OFR2 run on W2Al in I4/mmm, on the lattice of V2Al finished: computed electronic band gap = 0.0 eV
HSE run on BeCu2Br4 in I-42m finished: computed electronic band gap = 3.6 eV
DD-PBE0 run on fergusonite LaNbO4 in C2/c, +1.2% biaxial strain in the (001) plane finished: computed electronic band gap = 6.2 eV [lab value: unstrained LaNbO4 (monoclinic fergusonite, C2/c): band gap = 4.35 eV (powder, UV-vis diffuse reflectance)]
HSE run on monoclinic Ge2TeSe4S2 in C2, uniaxial strain ∥ [010]: -1% (remark: doubtful) finished: computed electronic band gap = 0.4 eV
r²SCAN+D3(BJ) run on rhombohedral CsBrF2 in R-3m, ε_biax = +0.75% in the (0001) plane finished: computed electronic band gap = 3.5 eV
AM05 run on orthorhombic SnHgSe in Cmme, pressurized to 4.5 GPa finished: computed electronic band gap = 0.0 eV
HSE run on rhombohedral Pd4W in R-3m finished: computed electronic band gap = 0.0 eV
HSE run on cubic IrTa7 in Pm-3 finished: computed electronic band gap = 0.0 eV
HSE run on hexagonal InPd2Au3 in P-6m2 finished: computed electronic band gap = 0.0 eV
GGA-PBEsol run on scheelite-type LuVO4 in I41/a, -0.5% biaxial strain in the (110) plane finished: computed electronic band gap = 2.5 eV [lab value: unstrained LuVO4 (I41/amd): band gap = 3.87 eV (luminescence excitation spectra)]
HSE run on trigonal AlGa2BN4 in P3m1 finished: computed electronic band gap = 4.3 eV
HSEsol run on trigonal CdSnTe2 in P3m1, biaxially strained by +3% in the (0001) plane, cell otherwise fixed finished: computed electronic band gap = 0.4 eV
PBEsol+SOC run on MgHfSe3 in R-3 finished: computed electronic band gap = 1.0 eV
HSE run on triclinic GaIn5N2P2As2 in P1 finished: computed electronic band gap = 0.0 eV
HSE run on cubic FeNbSb in F-43m, biaxially strained by -3% in the (001) plane, cell otherwise fixed finished: computed electronic band gap = 1.2 eV [lab value: unstrained FeNbSb (F-43m): band gap = 0.51 eV (at an unstated temperature, from high-temperature transport measurements)]
DD-r²SCANH run on rhombohedral Cd2YSbO6 in R3 finished: computed electronic band gap = 4.5 eV
HSE12s run on hexagonal MoZnN2 in P6_3/mmc, ε_biax = -1.5% in the (10-10) plane finished: computed electronic band gap = 1.0 eV
PBE0 run on LiCaBN2 in I-4m2 finished: computed electronic band gap = 4.2 eV
DD-r²SCANH run on orthorhombic Al3P2As in Imm2 finished: computed electronic band gap = 2.4 eV
HSE run on tetragonal Ag2Ir4CdMg5 in I4/mmm finished: computed electronic band gap = 0.0 eV
HSE run on trigonal Ga2Pt2SrBa in P-3m1 finished: computed electronic band gap = 0.0 eV
HSE run on hexagonal AlRbSi in P-6m2, in the CsAlSi lattice finished: computed electronic band gap = 0.7 eV
rSCAN run on tetragonal CaRbCsCl2Br2 in I4mm finished: computed electronic band gap = 5.1 eV
HSE run on orthorhombic CdSrO2 in Pnma, in the SrZnO2 lattice finished: computed electronic band gap = 2.2 eV
evGW@r²SCAN run on monoclinic Rb3BAs2 in C2/c, pressurized to 4.5 GPa finished: computed electronic band gap = 3.2 eV
HISS run on triclinic CdAuNaSiS2Se2 in P1, in the NaAgCdSiS2Se2 lattice finished: computed electronic band gap = 2.5 eV
GW (G₀W₀@HSE06) run on Rb2NaLiSe2 in P-4m2, on the lattice of Rb2NaLiS2 finished: computed electronic band gap = 4.6 eV
vdW-DF-C09 run on cubic MoZnSrBaO6 in F-43m finished: computed electronic band gap = 2.1 eV
r²SCAN+rVV10 run on trigonal Mo3S3Se2Te in P3m1 finished: computed electronic band gap = 0.0 eV
LDA run on tetragonal CuHfSc2 in P4/mmm, uniaxial strain ∥ [001]: +1% finished: computed electronic band gap = 0.0 eV
LDA run on trigonal PbHg2Sn3S6 in P-31m finished: computed electronic band gap = 0.0 eV
HSE03 run on tetragonal Mo10ScLa in I4/mmm finished: computed electronic band gap = 0.0 eV